First-principles data

r2SCAN run on BeCdGe₂Bi₄ [I-4, tetragonal] finished: formation energy = 0.2 eV per atom
HSE06+D3(BJ) run on Hg₂Te₂Se₃S [Cm, monoclinic], +1.5% (001) biaxial strain, out-of-plane dimension fixed finished: calculated band gap = 0.9 eV
HISS run on Hg₂ZnMgS₄ [I-42m, tetragonal] finished: mean electron effective mass = 0.18 electron masses
PBEsol run on hexagonal perovskite Ta₄Ba₅O₁₅, +3% (0001) biaxial strain, out-of-plane dimension fixed finished: energy relative to the unstrained cell = 24.32 meV/atom, mean in-plane stress, positive in tension = 8.565 GPa
r2SCAN run on Pb₅S₄Se [I4/mmm, tetragonal] finished: formation energy = -0.7 eV per atom
PBEsol run on chalcostibite CuSbS₂ [Pnma, orthorhombic], +2.4% (100) biaxial strain, out-of-plane dimension fixed finished: calculated band gap = 0.7 eV [experiment: CuSbS2 (Pnma): optical gap 1.4 eV (taken as an indirect edge, at an unstated temperature, by diffuse reflectance, on a powder)]
HISS run on In₃Hg₆Nb₂Ta [Cmmm, orthorhombic], with the lattice vectors of TaNb₂Au₆In₃ finished: calculated band gap = 0.0 eV
MACE-MPA-0 (machine-learned potential) run on AuLuSi [P6₃mc, hexagonal] finished: formation energy = -0.8 eV per atom
r2SCAN run on Al₂Cu₂NiIrW₂ [P-4m2, tetragonal], with the lattice vectors of Ti₂IrNiCu₂Al₂ finished: density of states within about 0.2 eV of the Fermi level = 0.761 states/eV per atom
r2SCAN run on GaZn₂AgBa [Imm2, orthorhombic] finished: lattice constant a = 4.680 Å, lattice constant b = 4.749 Å, lattice constant c = 10.17 Å, density = 6.549 g/cm³, mean distance to the nearest neighbour = 2.785 Å
rVV10 run on tetragonal FeSi₂ finished: volume = 13 Å³ per atom [experiment: volume 12.47 Å³/atom (diffraction)]
HSE06+D3 run on Ga₂TeS [P6₃mc, hexagonal], +1.6% isotropic strain within the (0001) plane (remark: without LO-TO splitting) finished: highest zone-center phonon frequency = 306 cm⁻¹
PBEsol+SOC run on Al₂Cr₃Ti [P4/mmm, tetragonal] finished: density of states within about 0.2 eV of the Fermi level = 0.989 states/eV per atom, largest spin moment on one atom = 2.439 μB, largest orbital moment on one atom, in size = 0.009 μB
r2SCAN+SOC run on Ba2PbF6 [Immm], -0.8% biaxial strain in the (010) plane finished: calculated band gap = 5.0 eV
r2SCAN run on delafossite CuGaO2 [R-3m] finished: calculated smallest direct gap = 2.138 eV [experiment: CuGaO2 (Pna21): band gap 1.47 eV (powder, diffuse reflectance absorption edge)]
AM05 run on Zr2CuP [Amm2] finished: formation energy = -0.9 eV per atom
rVV10 run on Hf2SnSSe5 [P3m1] finished: volume = 26 Å³ per atom
PBEsol run on PdTl₂Cl₃Br [Amm2, orthorhombic], +0.8% axial strain in the [001] direction finished: calculated band gap = 0.7 eV
PBEsol run on SrCa2Te3 [P-3m1] finished: lowest optical phonon at the zone centre (negative if imaginary) = 68.91 cm⁻¹, mean electronic relative permittivity = 6.669, mean lattice thermal conductivity at 300 K = 5.835 W/(m K), lattice thermal conductivity across the c axis at 300 K = 5.716 W/(m K), lattice thermal conductivity along the c axis at 300 K = 6.074 W/(m K), mean lattice thermal conductivity at 300 K with a single isotope of each element = 6.015 W/(m K)
PBEsol run on CdCa₂Se₂F₂ [P-4m2, tetragonal] finished: elastic constant C33 = 95.78 GPa, elastic constant C44 = 28.12 GPa, Poisson's ratio (Hill average) = 0.292, longitudinal speed of sound in a polycrystal = 4.590 km/s, transverse speed of sound in a polycrystal = 2.486 km/s, elastic Debye temperature = 307.0 K
PBEsol run on BeZn3S4 [P-43m] finished: formation energy = -0.9 eV per atom
PBEsol run on α-Cs₃Sb₂Cl₉ [P-3m1, trigonal] finished: lowest optical phonon at the zone centre (negative if imaginary) = 23.35 cm⁻¹
MACE-MPA-0 (machine-learned potential) run on Ba3LaC4 [I4/mmm] (remark: doubtful: it relaxed to a cell whose proportions differ from the given one's by over 8%) finished: shear modulus (Hill average) = 17.84 GPa, Young's modulus (Hill average) = 46.98 GPa, elastic constant C11 = 70.30 GPa, elastic constant C12 = 31.02 GPa, elastic constant C13 = 28.03 GPa, elastic constant C33 = 69.88 GPa
PBEsol run on Mo2CuNi [Pmm2], on the lattice of Mo2IrNi finished: density of states within about 0.2 eV of the Fermi level = 0.848 states/eV per atom, mean Fermi velocity = 2.990 10⁵ m/s, Drude plasma energy (mean over directions) = 4.546 eV, resistivity times mean free path, ρλ (mean over directions) = 10.21 10⁻¹⁶ Ω m²
LDA run on InGaO3 [Cmc21] finished: calculated smallest direct gap = 1.622 eV [experiment: InGaO3 (β-Ga2O3 type, C2/m): band gap 3.3 eV (approximate)]
r2SCAN run on AgNaSe [P6₃/mmc, hexagonal] (remark: doubtful: the gap is so narrow that the bands may be inverted) finished: mean electron effective mass = 0.04 electron masses
r2SCAN run on AgPS [Pnma, orthorhombic] finished: calculated band gap = 0.4 eV
r2SCANh run on SnBaF₆ [R-3m, rhombohedral] finished: calculated smallest direct gap = 7.160 eV
HSE06 run on Sn₂NaAgF₆ [R3, rhombohedral] finished: density = 4.920 g/cm³, mean distance to the nearest neighbour = 2.147 Å, lattice constant a = 6.596 Å, lattice constant c = 12.96 Å, mean distance from the F site to its 4 nearest neighbours = 2.464 Å
PBEsol run on RhRb₂CsF₆ [R-3, rhombohedral] finished: static dielectric constant = 6
PBEsol on HSE06 bands + spin-orbit coupling run on SiC [P42/mnm] finished: electron mobility at 300 K (mean over directions) = 1600 cm²/(V s), electron mobility at 300 K (in the basal plane) = 1786 cm²/(V s), electron mobility at 300 K (in the strained plane, on average) = 1786 cm²/(V s) [experiment: SiC (6H, P63mc): electron mobility 400 cm²/(V s) (in the basal plane, donor doping 1e16 cm-3); SiC (α, 6H, P63mc): electron mobility 400 cm²/(V s) (298 K)]
PBEsol run on Pt₂RbKCs₂C₄ [Cm, monoclinic], -1% isotropic strain within the (010) plane (remark: without LO-TO splitting) finished: highest zone-center phonon frequency = 1844 cm⁻¹